Crystal & Space group & Case & measured & Theory & Remark & Result \\
\hline
lithium tungstate & #227 & - & Li2WO4 (C2/c): volume 10.36 Å³/atom (diffraction) & PBE & - & average volume per atom 11.2 Å³ per atom \\
monoclinic sodium carbonate & - & - & formation enthalpy -1131 kJ/mol (298 K) & r2SCAN & - & E_f -1.88 eV/atom \\
gallium arsenate & #113 & gap: HSE06, wavelength: 589, thickness: 500 & - & r2SCAN+rVV10 with independent particles and HSE06's gap, at long wavelengths & - & static refractive index in the independent-particle approximation 1.98; independent-particle birefringence Δn in the long-wavelength limit 0.063 \\
magnesium boron nitride & #194 & - & density 2.39 g/cm³ (hexagonal, Mg3BN3(I), low-pressure phase) & r2SCAN & - & calculated density 2.41 g/cm3; energy above the convex hull of competing phases 16 meV per atom; atomisation energy per atom 4.71 eV/atom \\
Mg10Pd9Au2 & #107 & (114)-oriented surface & - & r2SCAN & - & E_surf 1.21 J m-2 \\
platinum (111) facet subjected to a strain of −2% & - & - & - & VASP (RPBE) & - & ε_d -2.07 eV; E_exch with layer 2 (minimum) 0.00 eV; OH adsorption energy relative to the scaling line 0.29 eV; overpotential for O₂ reduction 0.555 V \\
Rh3Te2 & #63 & - & - & r2SCAN & - & calculated density 10.39 g/cm3; atomisation energy per atom 4.45 eV/atom; density of states at the Fermi level 0.62 per eV per atom \\
B2SeS & #156 & - & - & optB88-vdW & - & E_f -0.29 eV/atom \\
Zr3AlC2 MAX phase & - & element: Al & - & PBEsol, harmonic & - & lowest Γ-point optical phonon frequency (PBEsol, negative if imaginary) 54 1/cm; highest zone-centre vibrational frequency in PBEsol neglecting LO–TO splitting 601 1/cm; minimum phonon wavenumber over wave vectors that double the unit cell (DFT-PBEsol, negative when imaginary) 35 1/cm; most negative phonon frequency (PBEsol, 0 if no imaginary modes) 0 1/cm; maximum phonon frequency (PBEsol) 630 1/cm; average phonon frequency (PBEsol) 318 1/cm \\
GaAs–GaP alloy (30% GaP) doped with Be to 10^16.87 cm⁻³ and grown at 720 °C at anion share 0.4 & - & - & - & our DFT code (r2SCAN) & an upper limit & log10 of the compensating charge concentration in cm⁻³ 12 \\
Sc2Rh3Si5 & C2/c & interstitial H & - & r2SCAN & - & binding energy E_b of one inserted H atom -0.60 eV; excess volume of the cell with one added H atom over the pristine cell 2.9 Å³; net cell magnetic moment change ΔM for one added H atom 0.00 Bohr magnetons \\
Al2TeS2 & #109 & - & - & r2SCAN+rVV10 & - & computed band-gap energy 3.08 eV \\